DFT results

FePdAs2Se2 (P21, no. 4), [100]–[010] shear strain: +4.5% | GGA-PBEsol (remark: doubtful: the gap is so narrow that the bands may be crossed or inverted) | theoretical band gap: 0.14 eV
MgHfO3 (I4/mcm, no. 140) | GGA-PBE | lowest zone-center optical phonon frequency (negative if imaginary): -275.7 cm⁻¹
HfSeTe (P3m1, no. 156) | rev-vdW-DF2 | electronic DOS in a window of about ±0.2 eV centered on the Fermi energy: 0.147 states/eV per atom
Mn3Pt (P-4m2, no. 115), -2.25% (001) biaxial strain | GGA-PBEsol | cell volume per atom: 12.3 Å^3/atom [experiment: unstrained Mn3Pt (Pm-3m): volume = 14.08 Å³/atom (diffraction)]
IrNiSi2 (Pmn21), +1.5% biaxial strain in the (001) plane | PET-OMAD-S (machine-learned potential) | strain energy per atom: 5.621 meV atom⁻¹ | mean in-plane normal stress in the tension-positive convention: 4.473 GPa
zinc-blende ZnTe | GGA-PBEsol | polycrystalline shear modulus in the Voigt-Reuss-Hill approximation: 24.20 GPa | modulus of elasticity (Hill average): 62.57 GPa | c11: 71.20 GPa | c12: 39.91 GPa | c44: 32.42 GPa [experiment: shear modulus = 23.4 GPa, Young's modulus = 61 GPa (literature aggregate value), C11 = 72.2 GPa (cubic), C12 = 40.9 GPa (cubic), C44 = 31.3 GPa (B3, single crystal, 295 K)]
RbNbO3 (Amm2, no. 38), cell parameters taken from KNbO3 | revPBE | theoretical band gap: 1.98 eV
YSc2AlN4 (I4/mmm, no. 139), [100] axis strained by +3%, remaining dimensions unchanged | GGA-PBEsol | strain energy per atom: 9.921 meV atom⁻¹ | uniaxial stress (tension positive): 8.900 GPa